Calculated properties

| formula | space group | system | theory | remark | net magnetization [Bohr magnetons per atom] | experiment |
|---|---|---|---|---|---|---|
| Al₂Co₄TiTa | P4/mmm, #123 | superlattice with 1/1 periodicity | revPBE | doubtful | 0.12 | - |
| CrSe₂ | - | nanosheet, bilayer, parallel stacking, Se over Cr | LDA | - | 0.71 | - |
| Fe₂PtNi | P4/mmm, #123 | superlattice with 1/1 periodicity | PBEsol+SOC | - | 1.64 | - |
| NbMoSSeTe2 | P3m1 | 2 + 2 superlattice | LDA | - | 0.00 | - |
| ordered MnAs₀.₅P₀.₅ | Pmc2₁, #26 | superlattice with 1/1 periodicity | r²SCAN | - | 0.90 | - |
| MnZnS₂ | P3m1, #156 | - | GGA-PBE | - | 1.25 | - |
| rhodochrosite (MnCO₃) | - | - | r²SCAN | not the ground state | 1.00 | - |
| RuCoNi | P3m1 | - | LDA | - | 0.60 | - |
| HfCrCN | P3m1 | - | PW91 | not the ground state | 0.43 | - |
| Cu₂Ni₂RhCo | P3m1, #156 | superlattice with 1/1 periodicity | r²SCAN | - | 0.63 | - |
| CoBr₂ | - | nanosheet, bilayer, parallel stacking, Br over Co | rev-vdW-DF2 | - | 1.00 | - |
| FeMoCo3Pt3 | P-4m2 | 1 + 1 superlattice | GGA-PBE | - | 0.90 | - |
| C15 Fe₂Hf | Fd3̄m, #227 | - | LDA | - | 1.05 | net moment 1.12 μB/atom (at 4.2 K) |
| VTe₂ | - | nanosheet, parallel-stacked bilayer with Te in the hollow position | rev-vdW-DF2 | - | 0.30 | - |
| NiPtCo | P3m1, #156 | - | GGA-PBEsol | - | 0.92 | - |